## TiWCoCu (Pmmm), +2% uniaxial strain along [001], other dimensions held
HISS results
lowest zone-center optical phonon frequency (negative if imaginary): 119.2 1/cm

## Zn6SeS5 (P-62m, hexagonal)
PET-OMat-S+D3(BJ) (machine-learned potential) results
volume per atom: 16.5 Å³/atom

## Ba3SeTe2 (P-3m1, trigonal)
DFT (r2SCAN) results
lattice constant a: 4.889 Å
unit-cell parameter c: 12.01 Å
crystallographic density D_x: 4.983 g/cm³
avg. NN distance r_NN: 3.439 Å

## ordered Si0.5Sn0.5 (P63mc, hexagonal), biaxial ε_∥ = -1.5%, (0001) plane
DFT (LDA) results
remark: without LO-TO splitting
ω_max(Γ): 368 1/cm

## Na5InO4 (C2/m)
r²SCAN+D3(BJ)-ATM results
ε_∞ (isotropic average): 3.192
directionally averaged long-wavelength refractive index: 1.787

## C2BiSbO6 (R3m)
r²SCAN+D3(BJ) results
electron effective mass: 0.40 m_0

## HfRuCoSi (F-43m, cubic)
hybrid DFT (HSE06) results
volume per atom: 14.1 Å³/atom

## Cs3Rb2AuSb2 (R-3m, rhombohedral)
DFT (r2SCAN) results
lowest zone-center optical phonon frequency (negative if imaginary): 31.84 1/cm
ε_∞ (isotropic average): 6.183
directionally averaged long-wavelength refractive index: 2.486

## AuInTe4 (C2/m)
DFT (r2SCAN) results
DOS within ~0.2 eV of E_F: 0.362 states/eV per atom

## CdBe3Se3Te (R3m, rhombohedral)
DFT (PBEsol) results
remark: without LO-TO splitting
ω_max(Γ): 534 1/cm

## Sr3CaO4 (Pm-3m), -0.5% uniaxial strain along [001]
DFT (PBEsol) results
remark: without LO-TO splitting
ω_max(Γ): 344 1/cm

## AgGaSiSe4 (I-4)
DFT (r2SCAN) results
volume per atom: 24.8 Å³/atom

## BaSnSeTe (Pmm2, orthorhombic)
DFT (r2SCAN) results
remark: doubtful
hole effective mass (harmonic mean over directions): 0.148 m_0

## MgCu2SiSeTe3 (Cm, monoclinic), (001)-plane biaxial strain: +2.25%, cell clamped out of plane
hybrid DFT (HSE06) results
theoretical direct gap E_g,dir: 1.511 eV
E_strain: 9.192 meV per atom
mean in-plane stress (negative in compression): 2.349 GPa

## Ba2La4SO7 (R3m)
DFT (PBEsol) results
Hill shear modulus: 17.77 GPa
Young's modulus E in the Hill approximation: 49.69 GPa
maximum zone-centre vibrational frequency of the computational cell: 457.4 1/cm
Hill-averaged Poisson ratio: 0.398
aggregate compressional wave velocity V_P: 4.376 km s⁻¹
aggregate shear-wave velocity V_S: 1.799 km s⁻¹

## MgCaTe2 (P4/mmm, tetragonal)
DFT (PBEsol) results
Hill shear modulus: 27.13 GPa
Young's modulus E in the Hill approximation: 67.55 GPa
elastic tensor component C11: 79.45 GPa
elastic tensor component C12: 34.09 GPa
elastic tensor component C13: 18.92 GPa
elastic tensor component C33: 94.54 GPa

## Sc2GaN3 (Pmmm, orthorhombic), keeping the Sc2InN3 lattice
RS-DDH results
theoretical direct gap E_g,dir: 1.361 eV

## InHfZn (I4mm)
DFT (PBEsol) results
volume per atom: 18.9 Å³/atom

## V2TaMoSi4 (Pmm2)
DFT (PBEsol) results
crystallographic density D_x: 7.304 g/cm³
avg. NN distance r_NN: 2.536 Å
lattice constant a: 3.040 Å
cell parameter along the b axis: 7.771 Å
unit-cell parameter c: 4.726 Å
average nearest-neighbor distance at the 12-coordinate Ta site: 2.749 Å

## Ca2Au (I4/mmm, tetragonal)
SCAN results
formation energy per atom: -0.71 eV atom⁻¹

## CsYHgF6 (P312, trigonal), ε_[0001] = +2%, uniaxial
hybrid DFT (HSE06) results
theoretical E_gap: 5.43 eV

## Cd4HgTe5 (I-4m2)
DFT (PBEsol) results
lowest zone-center optical phonon frequency (negative if imaginary): 22.81 1/cm
direction-averaged lattice contribution to the thermal conductivity at room temperature: 2.057 W/(m·K)
phonon thermal conductivity perpendicular to the c-axis at room temperature: 2.277 W/(m·K)
isotropic average of the lattice thermal conductivity tensor at room temperature in the absence of isotopic disorder: 2.071 W/(m·K)

## Na2CsNbO4 (I-42m, tetragonal), biaxial ε_∥ = -2%, (001) plane
r²SCAN+D3(BJ) results
E_strain: 4.454 meV per atom
mean in-plane stress (negative in compression): -2.051 GPa

## 2H-MoTe2 (P63/mmc), +1% uniaxial strain along [11-20]
r²SCAN+rVV10 results
remark: doubtful: the differences between the cells may be largely numerical noise or rounding
lattice thermal conductivity κ_L along c at room temperature: 2.308 W/(m·K)
lab value: unstrained MoTe2 (P63/mmc): thermal conductivity = 2.5 W/(m K) (single crystal, along c, 300 K, TDTR)

## AlB2-type NbB2 (P6/mmm)
r²SCAN+rVV10 results
formation energy per atom: -0.77 eV atom⁻¹
lab value: formation enthalpy = -181 kJ/mol (298 K, direct synthesis calorimetry)

## AlBN2 (Pmn21, orthorhombic), biaxial ε_∥ = -1%, (001) plane
DD-PBE0 results
theoretical E_gap: 6.09 eV

## In2Al3PAs4 (I-4m2), at 8 GPa
EV93 results
theoretical E_gap: 1.57 eV

## NbW2Mo9 (Immm, orthorhombic), biaxial ε_∥ = +1.5%, (010) plane
hybrid DFT (HSE06) results
remark: doubtful
E_strain: 10.07 meV per atom

## LiVF6 (C2/m, monoclinic), ε_[001] = -2.4%, uniaxial
DFT (r2SCAN) results
E_strain: 0.704 meV per atom
uniaxial tensile stress (negative in compression): -0.761 GPa

## NiAlGa (Amm2)
DFT (r2SCAN) results
formation energy per atom: -0.38 eV atom⁻¹

## SnGe4SSe4 (R3m, rhombohedral)
SevenNet-l3i5 (machine-learned potential) results
elastic tensor component C44: 17.42 GPa
Hill-averaged Poisson ratio: 0.306
aggregate compressional wave velocity V_P: 3.197 km s⁻¹
aggregate shear-wave velocity V_S: 1.691 km s⁻¹
θ_D from the mean sound velocity: 193.7 K

## ScInAl2N4 (P-4m2, tetragonal), biaxial ε_∥ = -2.4%, (100) plane
DFT (r2SCAN) results
remark: without LO-TO splitting
ω_max(Γ): 775 1/cm